First-principles data

crystal  symmetry  case  observed  theory  remark  result
Rb2InBiI6  No. 148  -1.2% biaxial strain parallel to (11-20)  -  r2SCAN meta-GGA  -  calculated smallest valence-to-conduction band gap at the same k-point 1.158 eV
Si2S3O  C2  +3% biaxial strain in the (010) plane, other dimensions held  -  HSE06 hybrid DFT  -  calculated smallest valence-to-conduction band gap at the same k-point 4.478 eV; strain energy Es 10.41 meV atom⁻¹; average in-plane normal stress (+ tensile, − compressive) 2.525 GPa
LaV2Si2C  No. 123  -  -  PET-OMAD-S (machine-learned potential)  -  mean atomic volume 15 A^3/atom
Sc2NiZn  Cmmm  -  -  SOGGA11  -  DOS within ~0.4 eV of EF 0.750 states/eV per atom
Hf2N2S  P-3m1  at 8 GPa  -  HSEsol  -  calculated smallest valence-to-conduction band gap at the same k-point 2.887 eV
Ag2HgHfSTe3  No. 8  -  -  r2SCAN meta-GGA  -  volumetric mass density 6.718 g/cm^3; avg. NN distance rNN 2.603 Å; a 8.872 Å; lattice parameter b 8.976 Å; unit cell dimension c 7.590 Å; conventional unit cell angle β 124.3 deg
YAl2N3  No. 36  with the lattice vectors of InAl2N3  -  HSE06 hybrid DFT  -  calculated bandgap energy 3.7 eV
chalcopyrite AgInS2  -  -  -  CHGNet 0.3.0 (machine-learned potential)  -  lowest zone-center optical phonon frequency (negative if imaginary) 25.57 1/cm
Ti3Sn  Pm-3n  -  -  PET-OMAD-S (machine-learned potential)  -  E_form -0.3 eV per atom
InGaAl3N5  No. 44  -  -  PET-OMAD-S (machine-learned potential)  -  G_VRH 89.92 GPa; polycrystalline Young's modulus (Hill) 230.8 GPa; Voigt-Reuss-Hill Poisson ratio ν_VRH 0.283; Vickers hardness HV from an empirical formula 13.58 GPa; longitudinal acoustic velocity (polycrystalline average) 7.859 km s⁻¹; vt (polycrystal) 4.322 km s⁻¹
La2PtCuGe2  No. 187  -  -  PET-OMat-S (machine-learned potential)  -  G_VRH 26.14 GPa; polycrystalline Young's modulus (Hill) 70.60 GPa; single-crystal elastic constant C11 135.9 GPa; single-crystal elastic constant C12 80.33 GPa; single-crystal elastic constant C13 60.39 GPa; single-crystal elastic constant C33 78.51 GPa
InGaAl2N4  No. 8  -  -  HSE06 hybrid DFT  -  E_form -0.8 eV per atom
Ga2Al2PN3  No. 160  -  -  PET-MAD-S 1.6 (machine-learned potential)  -  single-crystal elastic constant C44 74.66 GPa; Voigt-Reuss-Hill Poisson ratio ν_VRH 0.284; Vickers hardness HV from an empirical formula 12.20 GPa; longitudinal acoustic velocity (polycrystalline average) 7.855 km s⁻¹; vt (polycrystal) 4.313 km s⁻¹; θD^el 613.0 K
SrPt3Ga2  P6/mmm  -  -  rSCAN  -  mean atomic volume 18 A^3/atom
Sc4Pd3PtBi4  No. 215  -  -  HSE06 hybrid DFT  -  G_VRH 44.24 GPa; polycrystalline Young's modulus (Hill) 115.6 GPa; single-crystal elastic constant C11 147.2 GPa; single-crystal elastic constant C12 76.14 GPa; single-crystal elastic constant C44 51.24 GPa; Voigt-Reuss-Hill Poisson ratio ν_VRH 0.307
SrGe4Se2S3  No. 71  -  -  HSE06 hybrid DFT  -  calculated bandgap energy 1.0 eV
GaAl3As4  No. 156  -  Ga0.25Al0.75As (alloy, F-43m): smallest direct gap = 2.42 eV (300 K, Schottky barrier photoresponse)  HSE06 hybrid DFT  -  calculated smallest valence-to-conduction band gap at the same k-point 1.902 eV
Mg4Pt2InAl  No. 187  -  -  r2SCAN meta-GGA  -  a 4.514 Å; unit cell dimension c 8.476 Å; volumetric mass density 6.985 g/cm^3; avg. NN distance rNN 2.698 Å
PdAuAgIn  No. 119  -1.2% biaxial strain parallel to (100)  -  TM  -  DOS within ~0.2 eV of EF 0.373 states/eV per atom; average Fermi velocity 9.360 10⁵ m/s; strain energy Es 1.338 meV atom⁻¹; average in-plane normal stress (+ tensile, − compressive) -1.359 GPa
SrMn2Sb2  P-3m1  +2% biaxial strain in the (0001) plane, other dimensions held  -  AM05  not the ground state  calculated bandgap energy 0.0 eV
HgZn3S3Te  No. 160  -  -  PET-MAD-S 1.6+D3(BJ) (machine-learned potential)  -  G_VRH 22.23 GPa; polycrystalline Young's modulus (Hill) 59.66 GPa; single-crystal elastic constant C11 92.06 GPa; single-crystal elastic constant C12 42.02 GPa; single-crystal elastic constant C13 44.82 GPa; single-crystal elastic constant C33 123.2 GPa
Zr4S2TeSe5  No. 1  -  -  HSE06+D3(BJ)  -  mh* (harmonic average over directions) 0.247 m₀
Nb5In  P4/mmm  +3.6% biaxial strain in the (001) plane  -  r2SCAN+D3(BJ)-ATM  -  DOS within ~0.2 eV of EF 0.736 states/eV per atom; strain energy Es 38.14 meV atom⁻¹; average in-plane normal stress (+ tensile, − compressive) 8.769 GPa
Na2ZnO2  No. 166  with the lattice vectors of Na2NiO2  -  r2SCAN+rVV10  -  DOS within ~0.2 eV of EF 0.601 states/eV per atom
CsRhSe2  No. 160  -  -  r2SCAN meta-GGA  -  volumetric mass density 6.370 g/cm^3; avg. NN distance rNN 2.780 Å; a 3.901 Å; unit cell dimension c 23.37 Å; average distance from the Cs site to its 16 nearest neighbors 3.864 Å
MgRh2ZnGa2  P-3m1  -  -  PET-MAD-S 1.6 (machine-learned potential)  -  G_VRH 46.50 GPa; polycrystalline Young's modulus (Hill) 124.0 GPa; single-crystal elastic constant C11 232.2 GPa; single-crystal elastic constant C12 97.24 GPa; single-crystal elastic constant C13 68.86 GPa; single-crystal elastic constant C33 193.8 GPa
InAl4P5  No. 8  -  -  r2SCAN+SOC  -  E_form -0.7 eV per atom
Ba2Zn2SiGa  P-6m2  -  -  PET-MAD-S 1.6 (machine-learned potential)  -  B0 39 GPa
In2NAs  No. 115  -  -  GGA-PBEsol  -  mean atomic volume 21 A^3/atom
2H-MoTe2  No. 194  shear strain of +1.5% between the [1-100] and [0001] directions  unstrained MoTe2 (2H, P63/mmc): band gap = 0.88 eV (300 K, infrared measurement at ambient conditions)  r2SCAN+rVV10  -  calculated bandgap energy 0.9 eV
Zn5S2SeTe2  No. 160  -  -  GGA-PBEsol  -  calculated bandgap energy 0.3 eV
cubic AlN  No. 216  shear strain of +3.38% between the [110] and [001] directions  unstrained AlN (P63mc): refractive index = 2.15 (at 413.3 nm)  G0W0+BSE  -  n(589 nm) with excitonic effects 2.235